Crystal, Space group, System, Method, Remark, Cell volume per atom [Å³ per atom], experiment
orthorhombic Ta6V2Pt, #71, -, GGA-PBEsol, -, 16.3, -
BaCaAl4O8, Pm, -, rigid-ion Morse (force field), -, 11.1, -
orthorhombic Ba2Sc2O5, #55, under 4 GPa pressure, GGA-PBEsol, -, 14.8, -
delta-TaN, Fm-3m, -, AM05+SOC, -, 10.5, TaN (P6/mmm): volume = 11.31 Å³/atom (diffraction)
tetragonal Sr4ZnCdSi4O2S12, #81, +1% [100] uniaxial strain, r2SCAN+D3(BJ)-ATM, -, 22.7, -
orthorhombic Mn2Ni4PtPd, #47, -, MACE-MPA-0 (machine-learned potential), -, 12.8, -
Pb2SnSiP4, I-4, -, rVV10+U, -, 25.9, -
hexagonal Ba3Mg3In2Ga, #189, ε_biax = +3% in the (11-20) plane, HSE03, -, 34.1, -
CoPt2Ni9, P4/mmm, -, MACE-MPA-0 (machine-learned potential), -, 11.8, -
C34H28N4, C2/m, at 3 GPa, rVV10, -, 8.3, "C34H28N4 (C2/m) at ambient pressure: volume = 10.25 Å³/atom (296 K, diffraction)"
trigonal RbCoGaF6, #149, -, MACE-MPA-0 (machine-learned potential), -, 17.4, -
monoclinic BaAs2O6, #15, -, SevenNet-0 (machine-learned potential), -, 14.8, -
orthorhombic Pt3AgCu4, #25, -3% [010] uniaxial strain, r²SCAN, -, 13.7, -
tetragonal CoCuAuNi2, #99, ε_biax = -0.8% in the (001) plane, r²SCAN, -, 12.2, -
ZnFe3S4, P-43m, -, OFR2, not the ground state; doubtful, 15.1, -
monoclinic F, #14, -, rev-vdW-DF2, doubtful, 15.2, -
TiPtSe2Te2, P3m1, -3% uniaxial strain along [1-100], r2SCAN+D3(BJ), -, 24.5, -
tetragonal Ca2Li4Zn3Ga, #115, -, MACE-MPA-0 (machine-learned potential), -, 20.7, -
orthorhombic Ba4AgAuO6, #63, under 10 GPa pressure, r²SCAN, -, 16.5, Ba4AgAuO6 (Cmcm) at ambient pressure: volume = 18.22 Å³/atom (diffraction)
tetragonal ZnLuAlTe4, #82, -, GGA-PBEsol, -, 33.3, -
tetragonal Ca2ScPt7P3, #119, -, SevenNet-l3i5 (machine-learned potential), -, 17.5, -
tetragonal Hf4CrC2N3, #107, -, r²SCAN, not the ground state, 11.5, -
YNiCu, Pmma, -1% biaxial strain in the (100) plane, r2SCAN+rVV10, -, 17.3, -
monoclinic TaAs2, #12, -, r²SCAN, -, 18.1, -